Simulation summary

Calculations on Pd2Pt4GeSi2 in Immm with PBEsol yield a cell volume per atom of 15.6 A^3/atom.
With PBE, we obtain for Mg3Y2As4 in P-43m (+1.5% biaxial strain in the (001) plane) a cell volume per atom of 29.9 A^3/atom.
Calculations on a 2D form of Sb2STe2 (strained +0.75% along both in-plane axes) with LAK yield an energy difference ΔE with respect to the unstrained lattice of 0.818 meV per atom and a mean in-plane 2D stress (positive = tensile) of 0.568 N/m.
With PBEsol, we obtain for NiRu2HfSi4 in Pm an enthalpy of formation of -0.52 eV per atom.
With LDA, we obtain for rock-salt YSe in Fm-3m an elastic constant C44 of 16.54 GPa.
Calculations on ordered RbIn0.5Ga0.5Se2 in I-42m with PET-OMat-S (machine-learned potential) yield a GH of 9.90 GPa, a Hill Young's modulus EH of 25.28 GPa, an elastic constant C11 of 31.41 GPa, an elastic constant C12 of 10.38 GPa, an elastic constant C13 of 6.26 GPa and an elastic constant C33 of 68.43 GPa.
With r²SCAN+D3(BJ), we obtain for WNb3Se7Te in P3m1 a length of lattice vector a of 3.441 Å, a lattice constant c of 26.13 Å, a crystal density of 7.084 g/cc, a mean nearest-neighbour (NN) spacing of 2.596 Å, a minimum distance from Nb to its nearest neighbors of 2.566 Å and a distance from niobium to the furthest atom in its first coordination sphere of 2.782 Å.
With LDA, we obtain for FeCoB2 in I-4m2 an average DOS within approximately ±0.2 eV of the Fermi level of 0.594 states/eV per atom, a spin polarization P close to the Fermi level of -39.74 % and a maximum spin magnetic moment on a single atom of 1.315 Bohr magnetons.
Calculations on Ge2As2Te5 in P-3m1 (-1% biaxial strain in the (0001) plane) with LDA yield an energy difference ΔE with respect to the unstrained lattice of 1.810 meV per atom and an average in-plane stress (tensile positive) of -1.036 GPa.
Calculations on KLaSiS4 in P21/m with r²SCAN (remark: doubtful) yield a hole conductivity effective mass (directional harmonic mean) of 0.713 m0.
With LDA, we obtain for Si2CGe in P-4m2 ((001) plane strained biaxially by +2%) an average DOS within approximately ±0.2 eV of the Fermi level of 0.145 states/eV per atom, an energy difference ΔE with respect to the unstrained lattice of 6.720 meV per atom and an average in-plane stress (tensile positive) of 3.394 GPa.
Calculations on SnCdO2 in P4/nmm with rev-vdW-DF2 yield an enthalpy of formation of -1.03 eV per atom.
Calculations on Zn2Ni5Fe3 in P4/mmm with MACE-MPA-0 (machine-learned potential) yield an elastic constant C44 of 108.6 GPa.
With PBEsol, we obtain for Hf2CN in P4/mmm (ε_biax = -2.4% in the (001) plane, all other strains zero) a calculated bandgap energy of 0.00 eV.
Calculations on ScBP2 in P3m1 with LDA yield an enthalpy of formation of -0.28 eV per atom.
With MACE-MPA-0 (machine-learned potential), we obtain for Ir2Sr2O5 in P4/mmm a cell volume per atom of 13.9 A^3/atom.
Calculations on AlAgTa2 in Pmmm with PET-OMat-S (machine-learned potential) yield a cell volume per atom of 17.3 A^3/atom.
With PBE, we obtain for Cu6In3Al2GaO12 in P-31m a calculated bandgap energy of 0.58 eV.
Calculations on ZrSe2 in P-3m1 (using the PtSe2 cell parameters) with PBE+D3(BJ) yield an average DOS within approximately ±0.2 eV of the Fermi level of 0.195 states/eV per atom and a Fermi-surface average of vF of 4.170 10⁵ m/s.
Calculations on NaLaOS in P4/nmm with PBE (remark: without LO-TO splitting) yield a top zone-centre optical mode of 464 cm-1.
Calculations on BiP2 in P2_1/m with LDA yield an average DOS within approximately ±0.2 eV of the Fermi level of 0.315 states/eV per atom.
With LDA, we obtain for bromargyrite (AgBr) an elastic constant C44 of 7.29 GPa, a polycrystalline Poisson's ratio ν (Hill average) of 0.409, an isotropic aggregate VP of 3.351 km/s, a transverse acoustic velocity vT in polycrystalline form of 1.315 km/s and a θD^el of 158.8 K. Measurements on it find a C44 of 7.2 GPa (300 K), a Poisson's ratio of 0.397 (NaCl type, polycrystal, Voigt average from single-crystal elastic constants), a longitudinal speed of sound of 3.06 km/s (low temperature, LA phonon velocity near zone centre) and a Debye temperature of 144 K.
With PET-OMAD-S (machine-learned potential), we obtain for ordered Ga0.25Al0.75As in Cm (Cm ordered phase, 46% dissimilar pairs) a cell volume per atom of 22.9 A^3/atom.
With PBEsol, we obtain for CdCoO2 in P-4m2 (remark: not the ground state) a crystal density of 6.287 g/cc, a mean nearest-neighbour (NN) spacing of 2.001 Å, a length of lattice vector a of 3.407 Å, a lattice constant c of 4.626 Å and a mean Co-site bond distance (CN = 4) of 1.934 Å.
Calculations on Cu3TeS3Cl in R3m ((0001) plane strained biaxially by +3%) with PBEsol yield an out-of-plane strain normal to (0001) of -2.096 %.
With PBEsol, we obtain for MoAg in Cmmm an average DOS within approximately ±0.2 eV of the Fermi level of 0.653 states/eV per atom and a Fermi-surface average of vF of 5.914 10⁵ m/s.
Calculations on V2Co3Cu3 in C2/m with PBEsol yield a length of lattice vector a of 8.049 Å, a unit cell dimension b of 3.441 Å, a lattice constant c of 7.135 Å, a crystal density of 8.839 g/cc, a mean nearest-neighbour (NN) spacing of 2.414 Å and a cell angle beta (conventional cell) of 116.8 °.
Calculations on PdHfS4 in P2/m with r²SCAN+rVV10 yield a mean S-site bond distance (CN = 3) of 2.479 Å.
With rigid-ion Morse (force field), we obtain for ordered Mg0.5Zn0.5O in R3m ((0001) plane strained biaxially by +0.5%) (remark: without LO-TO splitting) a top zone-centre optical mode of 643 cm-1.
With r²SCAN, we obtain for NbVTaCN2 in Amm2 ((010) plane strained biaxially by -1.5%) an average DOS within approximately ±0.4 eV of the Fermi level of 0.300 states/eV per atom, an energy difference ΔE with respect to the unstrained lattice of 9.548 meV per atom and an average in-plane stress (tensile positive) of -9.249 GPa.
Calculations on SnPb4Se5 in I4/mmm ((001) plane strained biaxially by -1.2%) with PBE yield an energy difference ΔE with respect to the unstrained lattice of 3.581 meV per atom and an average in-plane stress (tensile positive) of -1.650 GPa.
With PBEsol, we obtain for ordered In1.5Ga0.5O3 in R3 ((11-20) plane strained biaxially by -1.2%) a cell volume per atom of 11.8 A^3/atom.